cubic Be2NbTi [Fm-3m] / DFT-PBE / crystal density: 5.06 g/cm³ / formation energy with respect to competing phases: 129 meV per atom / E_coh per atom: 4.96 eV/atom / D(EF): 1.08 per eV per atom
BiC6F3 [P1], no spin / r²SCAN+rVV10 / theoretical VBM–CBM gap: 0.00 eV
orthorhombic BeCo2Re2Si [Cmcm] / DFT-r2SCAN / ΔHf: -0.30 eV/atom
LiNO3 [R-3c] / DFT-HSE06 / total magnetic moment per atom: 0.00 μB/atom
cubic ordered Na0.5Li0.5SrF3 [Fm-3m] / DFT-PBE / ΔHf: -3.30 eV/atom
cubic Ag3NbSe4 [P-43m], gap: HSE06, wavelength: 589, thickness: 500 / r²SCAN+rVV10 with independent particles and HSE06's gap, at long wavelengths / independent-particle refractive index in the long-wavelength limit: 2.50 / zero-frequency birefringence at the independent-particle level: 0.000
trigonal Cs2F6Th [P-3] / DFT-HSE06 / theoretical VBM–CBM gap: 8.57 eV
monoclinic O6ThV2 [C2/m] / DFT-r2SCAN / atomic volume: 12.2 Å^3/atom
monoclinic C2K2NiO6 [C2/m] / DFT-PBE / total magnetic moment per atom: 0.00 μB/atom
CsCaBi [P4/nmm] / r²SCAN+rVV10 / crystal density: 4.76 g/cm³ / formation energy with respect to competing phases: -99 meV per atom / E_coh per atom: 2.77 eV/atom
monoclinic Ca3EuH2N2 [C2/m] / DFT-r2SCAN / theoretical VBM–CBM gap: 0.00 eV
tetragonal Cl8MnP [I-4] / DFT-PBE / crystal density: 1.51 g/cm³ / formation energy with respect to competing phases: 12 meV per atom / E_coh per atom: 2.67 eV/atom
auricupride (AuCu3) / DFT-r2SCAN / atomic volume: 13.0 Å^3/atom [measured: volume 13.08 Å³/atom (diffraction)]
SrCaNH [F-43m] / DFT-PBE / crystal density: 3.29 g/cm³ / formation energy with respect to competing phases: 14 meV per atom / E_coh per atom: 3.45 eV/atom
trigonal Ba2O9Po3Ra [P-3m1] / DFT-HSE06 / atomic volume: 17.2 Å^3/atom
TiTaO4 [I41md] / r²SCAN+U / crystal density: 7.09 g/cm³ / formation energy with respect to competing phases: -53 meV per atom
tetragonal iron monoboride (FeB) [I41/amd] / DFT-r2SCAN / ΔHf: -0.26 eV/atom [measured: FeB (Pnma): formation enthalpy -71.1 kJ/mol, or -0.368 eV/atom (298 K)]
orthorhombic Co2InY6 [Immm] / DFT-r2SCAN / atomic volume: 25.8 Å^3/atom
monoclinic F5RbSbTl [Cm] / a fit to the RPA's screening (on r²SCAN's bands) / inverse screening radius: 1.31 Å⁻¹
Mn3Fe4Pd8Al9 [P4/mmm] / DFT-r2SCAN / ΔHf: -0.58 eV/atom
triclinic CsOH·4H2O [P1] / r²SCAN+rVV10 / atomic volume: 9.5 Å^3/atom
CaPbN2 [R-3m] / DFT-HSE06 / theoretical VBM–CBM gap: 0.95 eV
tetragonal AsCs2LiO4 [I-4] / TASK / theoretical smallest vertical gap minus fundamental gap at the TASK level: 0.00 eV
KTlO2 [R-3m] / DFT-PBE / ΔHf: -1.01 eV/atom
monoclinic CsCuF5 [Cc] / DFT-r2SCAN / total magnetic moment per atom: 0.14 μB/atom
trigonal Li2MnTe2 [P-3m1] / r²SCAN+rVV10 / atomic volume: 23.2 Å^3/atom
orthorhombic chromium oxyhydroxide (CrO(OH)) [Pnma] / DFT-r2SCAN / atomic volume: 8.1 Å^3/atom [measured: CrO(OH) (Pmn21): volume 7.82 Å³/atom (diffraction)]
tetragonal F5MnRb2 [P4/mmm], element: Mn / PBEsol+U+V (U and V by linear response) / largest magnetic moment on any atom calculated with PBEsol+U+V: 3.23 μ_B
orthorhombic Fe2Ge [Pbcm] / DFT-r2SCAN / ΔHf: 0.12 eV/atom
CrVO3(OH) [Pm] / DFT-r2SCAN / total magnetic moment per atom: 0.57 μB/atom
trigonal lutetium oxyselenide (Lu2O2Se) [P-3m1] / DFT-HSE06 / theoretical Eg^dir: 3.15 eV
monoclinic Co4Fe5Ge3O16 [Cm] / r²SCAN+U (remark: the magnetic order is undecided) / total magnetic moment per atom: 1.00 μB/atom